First-principles data

At the mTASK level, Tl$_6$WO$_{12}$ [No. 148] (shear strain of +6.75% between the [11$\bar{2}$0] and [0001] directions) shows a calculated band gap of 0.9 eV. At the r²SCAN+SOC level, Ni$_5$GaP [No. 123] shows a density of states within about 0.2 eV of the Fermi level of 0.171 states/eV per atom. At the HSE06 level, ScTaPt$_4$Ga$_2$ [No. 187] (under an applied pressure of 6 GPa) shows a volume of 16 Å³ per atom. According to HSE06, LiSc2OsO6 [P21/c] (+1% biaxial strain in the (001) plane) has a largest spin moment on one atom of 2.201 μB. According to r2SCAN, TaPtSe$_4$ [No. 10] (under an applied pressure of 2 GPa) has a calculated band gap of 0.0 eV. At the TPSS level, SnSeTe [No. 24] (remark: doubtful: it includes the strain energy of another functional's geometry) shows an energy of formation of -0.2 eV per atom. At the HSE06+D3 level, TeP$_2$O$_6$F$_2$ [No. 147] (biaxially strained by +1% in the (0001) plane) shows a lattice constant a of 5.265 Å, a lattice constant c of 6.727 Å, a density of 3.327 g/cm³, a mean distance to the nearest neighbour of 1.574 Å, a shortest distance from O to its first shell of neighbours of 1.513 Å and a longest distance from O to its first shell of neighbours of 1.513 Å. According to SevenNet-0 (machine-learned potential), Sn$_3$CoNi$_{12}$ [No. 123] has a bulk modulus of 185 GPa. According to HSE06, PdGeS [Pca21] (+1.5% biaxial strain in the (010) plane) has a calculated smallest direct gap of 0.817 eV, a median energy of the optical transitions of 2.870 eV, an energy relative to the unstrained cell of 6.163 meV/atom and a mean in-plane stress, positive in tension of 3.837 GPa. According to r²SCAN+D3(BJ), SbP5 [Cm] has a lattice constant a of 13.12 Å, a lattice constant b of 3.487 Å, a lattice constant c of 5.631 Å, a density of 3.729 g/cm³, a mean distance to the nearest neighbour of 2.290 Å and a β of the conventional cell of 107.0 °. At the PBEsol level, TaZnIn$_2$ [No. 123] shows a volume of 18 Å³ per atom. According to PBEsol, ErZrCo$_2$ [No. 225] has a bulk modulus of 121 GPa. At the r2SCAN level, Ba4SiGe3 [Cm] shows an elastic Debye temperature of 207.1 K. At the MACE-MPA-0 (machine-learned potential) level, ZrB$_2$C [No. 166] (constrained to the UB$_2$C lattice) (remark: without LO-TO splitting) shows a top optical phonon of 1268 cm⁻¹. According to PBEsol, CoPtNi$_3$Al$_5$ [No. 107] (biaxially strained by +3% in the (001) plane) has a density of states within about 0.4 eV of the Fermi level of 0.528 states/eV per atom, an energy relative to the unstrained cell of 5.627 meV/atom and a mean in-plane stress, positive in tension of 2.987 GPa. At the PBEsol level, ordered ZnGe$_{0.5}$Si$_{0.5}$N$_2$ [No. 121] shows a mean electron mass of 0.25 electron masses. According to PBEsol, HfNb2WC4 [R3m] has an energy of formation of -0.6 eV per atom. According to PET-OMAD-S (machine-learned potential), Ag$_2$Au$_6$GaSb [No. 5] (remark: without LO-TO splitting) has a top optical phonon of 156 cm⁻¹. According to PBEsol, MgHf$_3$Pt$_2$ [No. 123] has a lowest optical phonon at the zone centre (negative if imaginary) of 61.47 cm⁻¹. According to r2SCAN, PbSiCSn [No. 25] has a density of 7.029 g/cm³, a mean distance to the nearest neighbour of 2.379 Å, a lattice constant a of 3.310 Å, a lattice constant b of 3.518 Å, a lattice constant c of 14.85 Å and a mean distance from the Pb site to its 4 nearest neighbours of 3.006 Å. At the PET-OMat-S (machine-learned potential) level, Li2MgY3S6 [C2/m] shows a lowest optical phonon at the zone centre (negative if imaginary) of 103.4 cm⁻¹. At the PBEsol level, CeAgCd$_2$ [No. 131] shows a net moment of 0.3 μB per atom. According to LAK, hexagonal Mn$_3$Ge (ε = +1.5% along [0001], all other strain components zero) has a net moment of 2.7 μB per atom. In the lab, unstrained Mn3Ge (D0_22, I4/mmm) shows a saturation moment per atom of 0.23 μB (298 K, composition Mn3.4Ge). According to r2SCAN, ordered Al$_{4.5}$In$_{1.5}$N [No. 164] has a volume of 17 Å³ per atom. According to HSE06+D3(BJ), p-chloranil (C$_6$Cl$_4$O$_2$) (remark: without LO-TO splitting) has a top optical phonon of 1781 cm⁻¹. In experiments on it, the highest zone-centre phonon is 1690 cm⁻¹ (powder, FTIR absorption). According to PET-OMat-S (machine-learned potential), Co$_2$Pd$_2$Cu [No. 107] has a bulk modulus of 167 GPa. At the WC level, NbSn$_2$S$_2$Se$_4$ [No. 156] (biaxially strained by -1.2% in the (0001) plane) shows a density of states within about 0.2 eV of the Fermi level of 0.536 states/eV per atom. According to r²SCAN+D3(BJ), Cl [No. 12] has a calculated band gap of 2.1 eV. According to r2SCAN, NaMoIn$_2$F$_6$ [No. 123] (P4/mmm configuration, 67% heteroatomic pairs) has a largest spin moment on one atom of 2.552 μB and an energy relative to the Fm-3m order of 64.41 meV/atom. At the PBEsol level, BaPdS2 [Cmcm] (-3% biaxial strain in the (001) plane, other dimensions held) shows an energy relative to the unstrained cell of 19.26 meV/atom and a mean in-plane stress, positive in tension of -4.381 GPa. According to r2SCAN, Ti5WRe4 [P4/mmm] (at 4 GPa) has a volume of 15 Å³ per atom. According to optB88-vdW, CrMo$_3$ [No. 225] (under an applied pressure of 5 GPa) has a bulk modulus of 275 GPa.